{"compound": "cubic SrTiO3", "space_group": "Pm-3m", "method": "AM05", "average volume per atom [Å^3/atom]": 11.9, "experiment": "volume = 11.85 Å³/atom (diffraction)"}
{"compound": "InAlP2", "space_group": "P3m1", "system": "-0.5% biaxial strain in the (0001) plane", "method": "GFN1-xTB (tight binding)", "average volume per atom [Å^3/atom]": 23.8}
{"compound": "W4As3Te2I3", "space_group": "Pm", "method": "PBE+D3(BJ)", "average volume per atom [Å^3/atom]": 23.0}
{"compound": "CuNi2Mo", "space_group": "Fm-3m", "method": "PET-OMat-S (machine-learned potential)", "average volume per atom [Å^3/atom]": 12.3}
{"compound": "As2S3", "space_group": "C2/m", "method": "revPBE+D3(BJ)", "average volume per atom [Å^3/atom]": 19.4, "experiment": "As2S3 (P21/c): volume = 23.38 Å³/atom (diffraction)"}
{"compound": "TiO2", "space_group": "P3_121", "system": "+0.5% axial strain in the [11-20] direction", "method": "GFN1-xTB (tight binding)", "average volume per atom [Å^3/atom]": 17.0, "experiment": "unstrained TiO2 (P42/mnm): volume = 10.39 Å³/atom (300 K, diffraction)"}
{"compound": "Mg3ZnO4", "space_group": "P4/mmm", "method": "DFT-PBEsol", "average volume per atom [Å^3/atom]": 9.5}
{"compound": "PtTiSe4", "space_group": "P2/m", "system": "under 8 GPa pressure", "method": "r2SCAN+D3(BJ)", "average volume per atom [Å^3/atom]": 19.1}
{"compound": "AuPd6Mg", "space_group": "P4/mmm", "method": "DFT-r2SCAN", "average volume per atom [Å^3/atom]": 15.4}
{"compound": "PdCuNa4F8", "space_group": "P-1", "method": "DFT-r2SCAN", "average volume per atom [Å^3/atom]": 12.5}
{"compound": "Ba2TiSnO6", "space_group": "P4/mmm", "system": "+1.2% biaxial strain in the (001) plane", "method": "DFT-PBEsol", "average volume per atom [Å^3/atom]": 13.5}
{"compound": "ordered Si0.375Ge0.625", "space_group": "Cm", "system": "+1.5% equibiaxial strain in (001)", "method": "GFN1-xTB (tight binding)", "average volume per atom [Å^3/atom]": 23.8}
{"compound": "WMoIrO9", "space_group": "P4mm", "method": "SevenNet-0 (machine-learned potential)", "average volume per atom [Å^3/atom]": 14.2}
{"compound": "InCuGa2O4", "space_group": "P-6m2", "method": "DFT-r2SCAN", "average volume per atom [Å^3/atom]": 11.8}
{"compound": "FeCr3O6", "space_group": "R3", "system": "-2% equibiaxial strain in (0001)", "method": "MACE-MPA-0 (machine-learned potential)", "average volume per atom [Å^3/atom]": 10.1}
{"compound": "PbSi3C2Ge2", "space_group": "P3m1", "system": "at 4 GPa", "method": "GFN1-xTB (tight binding)", "average volume per atom [Å^3/atom]": 16.3}
{"compound": "WGeSi", "space_group": "Cmcm", "system": "+2% equibiaxial strain in (010)", "method": "PET-OMAD-S (machine-learned potential)", "average volume per atom [Å^3/atom]": 14.6}
{"compound": "CdGeSb4P2", "space_group": "P-6m2", "system": "under 3 GPa pressure", "method": "DFT-PBEsol", "average volume per atom [Å^3/atom]": 22.3}
{"compound": "Nb5TaC2N4", "space_group": "C2/m", "system": "+0.8% equibiaxial strain in (010)", "method": "DFT-PBE", "average volume per atom [Å^3/atom]": 11.1}
{"compound": "TaC", "space_group": "P63/mmc", "method": "BLYP", "average volume per atom [Å^3/atom]": 13.6, "experiment": "TaC (Fm-3m): volume = 11.04 Å³/atom (diffraction)"}
{"compound": "ordered Mg0.5Hg0.5S", "space_group": "R3m", "system": "-1.5% equibiaxial strain in (0001)", "method": "PET-MAD-S 1.6 (machine-learned potential)", "average volume per atom [Å^3/atom]": 24.0}
{"compound": "RbCuMnS2", "space_group": "I-4m2", "method": "SevenNet-l3i5 (machine-learned potential)", "average volume per atom [Å^3/atom]": 22.1}
{"compound": "SnCs4TeS3", "space_group": "Imm2", "system": "Cm ordering, 33% unlike pairs", "method": "MACE-MPA-0 (machine-learned potential)", "remark": "doubtful: it relaxed to a cell whose proportions differ from the given one's by over 8%", "average volume per atom [Å^3/atom]": 46.4}
{"compound": "NiPdPtFe", "space_group": "R3m", "system": "-2% equibiaxial strain in (10-10)", "method": "PET-OMat-S (machine-learned potential)", "average volume per atom [Å^3/atom]": 13.4}